trirutile-type MgTa2O6 / r²SCANh / calculated least direct gap 4.30 eV [experimental value: band gap 4.28 eV (absorption edge in optical transmission)]
GaSb / r²SCAN+D4 / highest phonon at Γ with LO-TO splitting 235 cm⁻¹ / LO phonon at Γ 235 cm⁻¹ [experimental value: zone-centre LO phonon 233 cm⁻¹ (sphalerite, 298 K)]
Na2In2GeS6 [Cc, No. 9], cell and ions relaxed in r2SCAN+rVV10 / QSGW with the vertex / calculated band gap 4.3 eV [experimental value: band gap 3.17 eV (powder, 298 K, UV-vis diffuse reflectance)]
marcasite-type RuSb2 [Pnnm, No. 58] / r²SCAN0 / energy of formation -0.5 eV per atom [experimental value: formation enthalpy -50.39 kJ/mol (powder, high-temperature direct synthesis calorimetry)]
cubic perovskite KMnF3 [Pm-3m, No. 221] / BLYP / volume 16 Å³ per atom [experimental value: volume 14.68 Å³/atom (240 K, diffraction)]
stannite-type Cu2ZnGeSe4 / OFR2 / lattice constant a 5.545 Å / lattice constant c 11.106 Å [experimental value: a = 5.606 Å (reported as stannite, Cu/Zn disorder likely, X-ray diffraction)]
D03 Fe3Ga / LAK / volume 13 Å³ per atom [experimental value: Fe3Ga (Pm-3m): volume 12.67 Å³/atom (diffraction)]
chalcopyrite MnGeAs2 / vdW-DF2 / volume 26 Å³ per atom
rutile RuO2 / SCAN / volume 10 Å³ per atom [experimental value: volume 10.45 Å³/atom (diffraction)]
wurtzite CdS [P6_3mc, No. 186] / LAK / calculated band gap 1.8 eV [experimental value: band gap 2.4 eV (295 K)]
B2 YAg / MACE-MPA-0 (a learned potential that was trained on PBE), at its own relaxed structure and not DFT's / volume 24 Å³ per atom [experimental value: volume 23.70 Å³/atom (diffraction)]
rock-salt YbSe / r²SCAN+D4 / energy of formation -2.3 eV per atom [experimental value: formation enthalpy -443.9 kJ/mol (298 K, mean of second and third law, EuSe thermal functions used, Knudsen weight loss)]
cotunnite-type SnCl2 [Pnma, No. 62], cell and ions relaxed in r2SCAN+rVV10 / G₀W₀@r²SCAN / calculated least direct gap 5.03 eV [experimental value: band gap 3.9 eV (300 K, diffuse reflectance)]
corundum-type Mg4Nb2O9 / B3LYP / lattice constant a 5.181 Å / lattice constant c 14.126 Å [experimental value: a = 5.171 Å (Nb2Mn4O9 type)]
beta-NaFeO2 / rev-vdW-DF2 / lattice constant a 5.679 Å / lattice constant b 7.026 Å / lattice constant c 5.412 Å [experimental value: a = 5.672, b = 7.136, c = 5.377 Å (diffraction, on the paper's own axes)]
tetragonal WSi2 [I4/mmm] / optB86b-vdW / volume 14 Å³ per atom [experimental value: volume 13.48 Å³/atom (diffraction)]
NaAsS2 [P21/c] / PBE0 / energy of formation -0.7 eV per atom
Sn4As3 [R-3m, No. 166] / r²SCAN / volume 25 Å³ per atom [experimental value: volume 24.76 Å³/atom (diffraction)]
tetragonal BiOI [P4/nmm, No. 129] / r²SCAN+D4 (remark: without LO-TO splitting) / top optical phonon 449 cm⁻¹
apatite Ca5(PO4)3F / HSE / calculated band gap 7.4 eV
ErPt2 [Fd-3m] / vdW-DF2 / lattice constant a 7.878 Å [experimental value: a = 7.575 Å (diffraction)]
SrBi2O6 [P-31m] / HSE / volume 16 Å³ per atom [experimental value: volume 15.77 Å³/atom (diffraction)]
K3Nb2AsSe11 [Cc, No. 9] / DFT-LDA / calculated least direct gap 1.12 eV
marcasite CrSb2 / HSE06+D3 (remark: D3 may have made this false) / energy of formation -0.3 eV per atom